Calculated properties

When a (001) film of TiO2 (titania) (about 9 Å thick) is calculated with hybrid DFT (HSE06), the calculated band gap is 4.17 eV.
When a neutral bromine antisite on the sulfur site in demicheleite-(Br) (bismuth sulfide bromide) (Pnma) (24-atom cell, from the pure elements) is calculated with DFT (LDA) (remark: doubtful: it includes the strain energy of another functional's geometry), the defect formation energy is 0.26 eV.
When a sheet of Ga1 In1 Se2 (R3m) (2 layers) is calculated with PBE0@PBE, the calculated band gap is 2.27 eV.
We ran MACE-MPA-0 (machine-learned potential) on bcc elemental mercury and found that its volume is 29.7 Å³ per atom. Experiment gives Hg (P21/c) a volume of 45.13 Å³/atom (diffraction).
When the C1 Nb1 Ti1(11-20) surface (P3m1) (4.6 Å film) is calculated with DFT (PBEsol), the density of states within about 0.2 eV of the Fermi level is 0.697 states/eV per atom.
When a neutral zirconium vacancy defect (8-fold site) in Ge1 O8 Zr3 (I-42m) (24-atom cell) is calculated with DFT (PBEsol), the net spin moment of the cell is 4 μB and the largest spin moment on one atom is 0.544 μB.
We ran PBE+D3(BJ) on a neutral Ge vacancy (next to 1 Cd and 3 Ge) in CdSnGe2Te2 (R3m) (24-atom cell) and found that its mean outward shift of the defect site's first shell of neighbours is -0.466 Å and its largest shift of a host atom is 0.649 Å.
When the (110) surface of BPC2 (P2221) (8.6 Å film) is calculated with PET-OMat-S (machine-learned potential), the surface energy is 1.66 J/m².
When CoNiTe2 (P-3m1) is calculated with DFT (LDA), the density of states within about 0.4 eV of the Fermi level is 0.841 states/eV per atom.
When the (010) surface of Ni2GeSi (P21/m) (3.4 Å film) is calculated with PET-OMat-S (machine-learned potential), the surface energy is 1.29 J/m².
When a neutral nitrogen interstitial defect in MnS (manganese(II) sulfide) (I-4m2) (32-atom cell) is calculated with r²SCAN+rVV10, the net spin moment of the cell is 1 μB and the largest spin moment on one atom is 4.126 μB.
When a neutral selenium vacancy defect in S2 Se2 Ti1 Zr1 (P-3m1) (24-atom cell, from the pure elements) is calculated with MACE-MPA-0 (machine-learned potential) (remark: doubtful: it includes the strain energy of another functional's geometry), the defect formation energy is 2.13 eV.